We ran PBEsol on Cd3MgS2Te2 (Pmm2) (-1.6% biaxial strain in the (100) plane) and found that its cell volume per atom is 28.3 Å^3/atom. We ran r2SCAN on Hf4Si2AsS (P-6m2) and found that its cell volume per atom is 18.9 Å^3/atom. When ordered In0.25Ga0.375Al0.375Sb (P3m1) is calculated with HSE06, the cell volume per atom is 30.5 Å^3/atom. We ran TM on Pb2TiO4 (I4/mmm) (at 12 GPa) and found that its cell volume per atom is 13.1 Å^3/atom. When V2TeSe6 (P-31m) is calculated with BEEF-vdW, the cell volume per atom is 24.3 Å^3/atom. When SnRe2S5Te (P3m1) is calculated with rev-vdW-DF2, the cell volume per atom is 20.4 Å^3/atom. We ran r²SCAN+rVV10 on ordered SbGaS1.5Te1.5 (R3m) and found that its cell volume per atom is 25.5 Å^3/atom. We ran PBE+U on Ni3Ga4O6F6 (I-43m) and found that its cell volume per atom is 14.4 Å^3/atom. We ran PET-OMAD-S (machine-learned potential) on Na2InBS4 (I-4) and found that its cell volume per atom is 21.2 Å^3/atom. We ran MS-PBEl on CoZn (P4/mmm) (remark: doubtful: it relaxed to a cell whose proportions differ from the given one's by over 8%) and found that its cell volume per atom is 12.1 Å^3/atom. We ran vdW-DF-cx on C7H4NiO2S7 (C2/c) (1 GPa) and found that its cell volume per atom is 13.5 Å^3/atom. In the lab, C7H4NiO2S7 (C2/c) at ambient pressure shows a volume of 15.38 Å³/atom (diffraction). When LiCdInSe3 (Cm) is calculated with HSE06, the cell volume per atom is 27.2 Å^3/atom. When SiCl3 (R-3) (-2.4% equibiaxial strain in (0001)) is calculated with r²SCAN+D3(BJ), the cell volume per atom is 27.1 Å^3/atom. We ran PET-OMAD-S (machine-learned potential) on Pd3In (Pm-3m) (+3.6% equibiaxial strain in (110)) and found that its cell volume per atom is 16.3 Å^3/atom. When TaW5Mo4 (P4/mmm) (-1.5% biaxial strain in the (001) plane) is calculated with EAM (force field), the cell volume per atom is 15.8 Å^3/atom. We ran PBEsol on TaTi (P4/nmm) (+3% biaxial strain in the (100) plane) and found that its cell volume per atom is 17.5 Å^3/atom.